Computed values

CuSb [P2₁/m] by AM05 → DOS within ~0.2 eV of EF 0.416 states/eV per atom, ⟨vF⟩ 9.480 10⁵ m/s
potassium hexafluoroplatinate(IV) [P-3m1] by PBEsol (remark: without LO-TO splitting) → ω_max(Γ) 586 cm-1
InPd₃Sn₂ [P-6m2], under 3 GPa by r2SCAN → average volume per atom 20.0 Å³/atom
Bi₂O₆Te [Cmce] by MACE-MPA-0 (machine-learned potential) → average volume per atom 14.2 Å³/atom
CsK₅P₂ [P3m1] by RPA@r2SCAN → formation energy per atom -0.31 eV per atom
Co₆Cu [C2/m] by EAM (force field) (remark: without LO-TO splitting) → ω_max(Γ) 305 cm-1
GeSbScTe₄ [R3m] by PET-OMAD-S (machine-learned potential) (remark: doubtful: it includes the strain energy of another functional's geometry) → formation energy per atom -0.48 eV per atom
Pd₂Si₃ [P6₃/mmc], in the unit cell of Pd₂Ge₃ by WC → theoretical band-gap energy 0.00 eV
Cr₅InS₈ [C2/m] by PBEsol+DMFT → largest local d moment surviving at long times in the paramagnet 2.995 μ_B, largest instantaneous d-electron local moment 3.231 μ_B
HfNZr₂ [Cmmm] by PBEsol → minimum optical phonon frequency ω_min at the Γ point (imaginary modes negative) 112.7 cm-1
silver dicyanamide [Cmcm], +2% [001] uniaxial strain by HSE06 → theoretical minimum direct band gap 4.421 eV
Mn₃OsSi₄Y₂ [P-4m2] by HISS (remark: doubtful) → average volume per atom 17.2 Å³/atom
RuSe₆Sr₃ [R-3c] by AM05 (remark: doubtful: the average over energy may be far from the value at the Fermi level itself, and can even change the other way) → DOS within ~0.4 eV of EF 0.688 states/eV per atom
CdIrRhTi [F-43m] by PBEsol → average volume per atom 15.1 Å³/atom
BaFe4O7 [P63/m], +1.5% uniaxial strain along [1-100] by PBEsol (remark: not the ground state; doubtful) → average volume per atom 12.2 Å³/atom; vs experiment: unstrained BaFe4O7 (P63/m): volume 13.27 Å³/atom (diffraction)
BaCs₂F₂SrTe₂ [P4mm], under 1.5 GPa by SCAN0 → theoretical minimum direct band gap 2.649 eV
Al₈CoNiRh₆ [I4/mmm], ε_biax = +3% in the (001) plane by r2SCAN+rVV10 → DOS within ~0.4 eV of EF 0.370 states/eV per atom, strain-induced change in total energy 26.23 meV per atom, average in-plane stress (tensile positive) 10.66 GPa
CdSSbTl [R3m] by WC → DOS within ~0.2 eV of EF 0.079 states/eV per atom
lanthanum tantalate [Pbca], ε_biax = -1.2% in the (001) plane by r2SCAN → average volume per atom 13.7 Å³/atom; vs experiment: unstrained LaTaO4 (Pbca): volume 13.66 Å³/atom (diffraction)
Eu3Mg4Y [P4/mmm] by SevenNet-l3i5 (machine-learned potential) → average volume per atom 31.4 Å³/atom
AlFe₂Zn [I4/mmm], opposite spins on successive (110) layers by r2SCAN → magnetization M 0.17 μ_B/atom
NbSeTe₃W [P3m1] by rev-vdW-DF2 → DOS within ~0.4 eV of EF 0.517 states/eV per atom
IrNbTa [Fmmm] by SevenNet-l3i5 (machine-learned potential) → bulk elastic modulus 212 GPa
thiogallate-type cadmium aluminum selenide, ε_biax = -0.8% in the (001) plane by HSE06@PBE → theoretical band-gap energy 2.99 eV; vs experiment: unstrained CdAl2Se4 (I-4): band gap 3.08 eV (13 K, optical energy gap)